Computed values

crystal  space group  case  method  remark  result  measured
fluorite-type CoSi2  -  -  PW91  -  density of electronic states g(E) within roughly 0.2 eV on either side of the Fermi level 0.350 states/eV per atom; average Fermi velocity 7.366 10⁵ m/s  -
trigonal W4Se7Te  P3m1, trigonal  biaxial ε∥ = +1.5%, (0001) plane  GFN1-xTB (tight binding)  -  hole conductivity effective mass (directional harmonic mean) 0.684 m_e; ΔE vs. the undeformed cell 5.084 meV per atom; average in-plane stress (tensile positive) 2.796 GPa  -
tetragonal Pt6ZnAl  P4/mmm, tetragonal  -  DFT-PBEsol  -  calculated bandgap 0.0 eV  -
rhombohedral ScGaO3  R32, rhombohedral  pressurized to 8 GPa  DFT-PBE  -  cell length a 5.151 Å; c lattice constant 13.87 Å; density ρ 5.086 g/cc; average nearest-neighbor distance 1.989 Å; minimum distance from O to its nearest neighbors 1.960 Å; maximum distance from O to its first-shell neighbors 2.196 Å  -
cubic PtGe  P2_13, cubic  -  MACE-MPA-0 (machine-learned potential)  -  average volume per atom 17 Å^3/atom  PtGe (Pnma): volume 16.14 Å³/atom (diffraction)
cubic Y4Bi3Sb  Pm-3m, cubic  sheared by +4.5% between the [110] and [001] axes  DFT-PBE  -  softest optical mode frequency at q = 0 (negative if unstable) 46.93 cm^-1  -
hexagonal diamond Si  -  -  PET-OMat-S (machine-learned potential)  -  softest optical mode frequency at q = 0 (negative if unstable) 119.4 cm^-1  -
CsCl-type MgRh  -  -  SCAN  -  average Fermi velocity 7.265 10⁵ m/s  -
TaTiRu3Co3  P4mm  -3% biaxial strain in the (001) plane  DFT-r2SCAN  -  relative change in the (001) interplanar spacing 3.713 %  -
CsCl-type RbCl  -  biaxial ε∥ = +0.5%, (110) plane  DFT-PBEsol  -  average volume per atom 30 Å^3/atom  unstrained RbCl (Fm-3m): volume 35.60 Å³/atom (diffraction)
monoclinic NbCr3C4  C2/m, monoclinic  non-spin-polarized  DFT-r2SCAN  -  density of electronic states g(E) within roughly 0.4 eV on either side of the Fermi level 0.870 states/eV per atom  -
tetragonal MgScSe2I  I-4m2, tetragonal  pressurized to 3 GPa  DFT-PBEsol  -  calculated minimum direct energy gap 1.733 eV  -
WSe3  Pm-3m  -  DFT-PBE  -  density ρ 5.796 g/cc; average nearest-neighbor distance 2.470 Å; cell length a 4.940 Å; avg. NN distance at the Se site (2 neighbors) 2.470 Å  -
cubic CsPbBr3  Pm-3m  +1.6% uniaxial strain along [111]  PW91  -  average volume per atom 43 Å^3/atom  unstrained CsPbBr3 (Pm-3m): volume 40.45 Å³/atom (diffraction)
Cs2RbYCl6  Fm-3m  -  DFT-PBE  -  softest optical mode frequency at q = 0 (negative if unstable) -46.51 cm^-1; average high-frequency dielectric constant 2.468; static refractive index n(0) averaged over directions 1.571; ne − no 0.000  -
tetragonal Cr3CuN  P-4m2, tetragonal  using the Cr3AgN cell parameters  HSE03  -  calculated bandgap 0.0 eV  -
orthorhombic GePN3  Amm2, orthorhombic  -  DFT-PBEsol  -  calculated bandgap 0.7 eV  -
MnAuAl4  I422  -0.75% uniaxial strain along [001]  DFT-PBE  -  net spin moment 0.4 μB/atom  -
hexagonal Sc2LuAlO6  P-6m2, hexagonal  pressurized to 1.5 GPa  LAK  -  conduction-band effective mass 0.63 m_e  -
monoclinic Cd2Si2As3Br3  Cm, monoclinic  -  DFT (LDA)  doubtful: it includes the strain energy of another functional's geometry  enthalpy of formation -0.3 eV per atom  -
orthorhombic Zr3SiO8  Pmm2, orthorhombic  -  revPBE  doubtful: it includes the strain energy of another functional's geometry  enthalpy of formation -2.9 eV per atom  -
cubic AlN  F-43m, cubic  biaxial ε∥ = +2%, (111) plane  MACE-MPA-0+D3(BJ) (machine-learned potential)  without LO-TO splitting  highest Γ-point phonon frequency 621 cm^-1  AlN (F-43m): highest zone-centre phonon 646 cm⁻¹ (film, infrared spectroscopic ellipsometry)
PbSrTi2O6  Fm-3m  -1% uniaxial strain along [001]  AM05  -  calculated minimum direct energy gap 1.872 eV  -
tetragonal BaAl2HfO6  P4/mmm, tetragonal  -  revTPSS  doubtful  hole conductivity effective mass (directional harmonic mean) 1.862 m_e  -